{"formula": "SiCO4", "sg": "P21", "case": "+1.6% biaxial strain in the (010) plane", "xc": "PET-MAD-S 1.6 (machine-learned potential)", "volume [Å³/atom]": 10.9}
{"formula": "HfTi2SiO8", "sg": "Pm", "case": "+3% uniaxial strain along [010]", "xc": "PBE0", "computed band gap [eV]": 4.14}
{"formula": "intermetallic NiRhCo2", "sg": "R-3m", "xc": "DFT (PBE)", "magnetic moment [μB/atom]": 1.21}
{"formula": "magnesium zinc oxide Mg3ZnO4", "sg": "Cmmm", "case": "-1.6% uniaxial strain along [010]", "xc": "DFT (PBE)", "longest distance from Zn to its first shell of neighbours [Å]": 2.179, "mean transverse strain [%]": 0.513}
{"formula": "Mo2SSe3", "case": "sheet", "xc": "GFN1-xTB (tight binding)", "mean in-plane Young's modulus of the sheet [N/m]": 75.34}
{"formula": "marcasite-type RuSb2", "sg": "Pnnm", "xc": "DFT (PBE)", "density [g/cm³]": 8.728, "mean distance to the nearest neighbour [Å]": 2.652, "lattice constant a [Å]": 6.023, "lattice constant b [Å]": 6.749, "lattice constant c [Å]": 3.226, "mean distance from the Sb site to its 4 nearest neighbours [Å]": 2.733, "experiment": "density = 9.18 g/cm³ (loellingite, 298 K), a = 5.951, b = 6.674, c = 3.179 Å (X-ray diffraction, on the paper's own axes)"}
{"formula": "intermetallic CuPt", "sg": "P4/mmm", "xc": "DFT (r2SCAN)", "lattice constant a [Å]": 2.742, "lattice constant c [Å]": 10.73, "density [g/cm³]": 15.96, "mean distance to the nearest neighbour [Å]": 2.573, "shortest distance from Pt to its first shell of neighbours [Å]": 2.629, "longest distance from Pt to its first shell of neighbours [Å]": 2.818, "experiment": "CuPt (hongshiite, R-3m): density = 15.75 g/cm³"}
{"formula": "hexagonal FeGe", "sg": "P6/mmm", "case": "+3.6% shear strain between [0001] and [1-100]", "xc": "RPBE", "density of states within about 0.2 eV of the Fermi level [states/eV per atom]": 0.720, "spin polarisation near the Fermi level [%]": -52.07, "largest spin moment on one atom [μB]": 1.378, "experiment": "unstrained FeGe (P6/mmm): ordered moment = 1.7 μB (for Fe, roughly)"}
{"formula": "rock-salt BaSe", "case": "-0.75% biaxial strain in the (001) plane", "xc": "PET-OMAD-S (machine-learned potential)", "energy relative to the unstrained cell [meV/atom]": 1.267, "mean in-plane stress, positive in tension [GPa]": -0.784}
{"formula": "LuGaAl2O6", "sg": "R3", "xc": "DFT (PBEsol)", "remark": "doubtful: it includes the strain energy of another functional's geometry", "formation energy [eV/atom]": -2.86}
{"formula": "TiMn2 Laves phase", "xc": "DFT (PBEsol)", "density of states within about 0.4 eV of the Fermi level [states/eV per atom]": 1.293}
{"formula": "BaCaTi2O6", "sg": "P4mm", "xc": "DFT (PBE)", "density [g/cm³]": 4.699, "mean distance to the nearest neighbour [Å]": 2.027, "lattice constant a [Å]": 5.545, "mean distance from the Ca site to its 12 nearest neighbours [Å]": 2.841}
{"formula": "WO3", "sg": "Cmcm", "xc": "DFT (PBE)", "formation energy [eV/atom]": -2.22, "experiment": "WO3 (P21/c): formation enthalpy = -201.45 kcal/mol (298 K, yellow form)"}
{"formula": "HfSiO4", "sg": "F-43m", "xc": "TASK", "electron effective mass [m_e]": 0.65}
{"formula": "GaTe", "case": "sheet, +0.75% biaxial strain in its plane", "xc": "WC", "hole mass (harmonic mean over directions) [m_e]": 1.660}
{"formula": "In3NAs2", "sg": "P3m1", "xc": "DFT (PBEsol)", "volume [Å³/atom]": 23.5}
{"formula": "In4GaPAs4", "sg": "R3m", "case": "+1.2% uniaxial strain along [0001]", "xc": "DFT (PBEsol)", "volume [Å³/atom]": 26.7}
{"formula": "HfSSe", "sg": "P2/m", "xc": "B3LYP", "computed smallest direct gap [eV]": 1.982}
{"formula": "hafnium zirconium nitride Hf3Zr2N5", "sg": "R-3m", "xc": "SevenNet-0 (machine-learned potential)", "remark": "without LO-TO splitting", "highest zone-center phonon [cm-1]": 488}
{"formula": "barium titanium lead oxide Ba3Ti2PbO9", "sg": "Amm2", "xc": "CHGNet 0.3.0 (machine-learned potential)", "volume [Å³/atom]": 14.3}
{"formula": "Al2PAs", "sg": "P-4m2", "xc": "DFT (r2SCAN)", "volume [Å³/atom]": 21.6}
{"formula": "intermetallic MoRh", "sg": "R-3m", "case": "+2% biaxial strain in the (0001) plane, other dimensions held", "xc": "DFT (PBE)", "remark": "without LO-TO splitting", "highest zone-center phonon [cm-1]": 158}
{"formula": "MgMnGe2N4", "sg": "Cm", "xc": "SevenNet-0 (machine-learned potential)", "remark": "without LO-TO splitting", "highest zone-center phonon [cm-1]": 745}
{"formula": "zinc scandium lead oxide ZnSc2PbO6", "sg": "P-6m2", "xc": "SevenNet-l3i5 (machine-learned potential)", "volume [Å³/atom]": 13.0}